Simulation summary

| Compound | Space group | System | measured | Method | Calculated minimum direct band gap [eV] |
|---|---|---|---|---|---|
| ordered In0.5Al0.5P (100) surface | P-4m2 | 10.0 Å film | In0.5Al0.5P (alloy, F-43m): smallest direct gap = 2.69 eV (film, 5 K) | optB86b-vdW | 1.401 |
| Ga2S3 | Imm2 | (100) surface, 3.6 Å film | bulk Ga2S3 (Cc): band gap = 3.2 eV | DFT-HSE06 | 3.861 |
| Sb2Cl3I3 | P31m | - | - | DFT-PBE | 2.215 |
| ordered LiGa0.5Al0.5O2 (010) surface | C2/m | 4.3 Å film | - | HSE06@PBE | 3.697 |
| ordered PbS0.6Se0.2Te0.2 (11-20) surface | R3m | 4.3 Å film | - | HSEsol | 2.125 |
| MgHgSeTe | P3m1 | (11-20) surface, 8.9 Å film | - | HSEsol | 2.028 |
| BaCdPF | P4/nmm | - | - | DFT-PBE | 1.155 |
| Ge5SiP6 | Cm | sheet, 2 layers | - | PBE0@PBE | 2.107 |
| ordered W0.5Mo0.5SSe | Pm | 2D sheet, 2 layers | W0.5Mo0.5SSe (alloy, P63/mmc): optical gap = 1.74 eV (nanostructure, UV-Vis absorbance) | PBE+D3(BJ) | 1.501 |
| Ga3P2As | Imm2 | - | - | HSE06@PBE | 2.226 |
| β-Cu2HgI4 | I-42m | (101) surface, 11.1 Å film | Cu2HgI4 (I-42m): band gap = 1.96 eV (film, optical measurement) | DFT (LDA) | 0.929 |
| lead selenite (PbSeO3) | P21/m | 2D sheet, 1 layer | bulk PbSeO3 (P21/m): band gap = 3.17 eV | HSE06@PBE | 4.940 |
| alumotantite (aluminum tantalate) | - | - | - | DFT-PBE | 3.466 |
| beta-silicon nitride | - | - | Si3N4 (cubic spinel, Fd-3m): band gap = 4.8 eV (powder, soft X-ray absorption and emission spectroscopy) | DFT-PBEsol | 4.394 |
| ordered Sn0.5Si0.5C (11-20) surface | P63mc | 8.4 Å film | - | DFT-PBEsol | 0.359 |
| zinc telluride (ZnTe) | - | - | band gap = 2.26 eV (298 K) | HSEsol | 1.895 |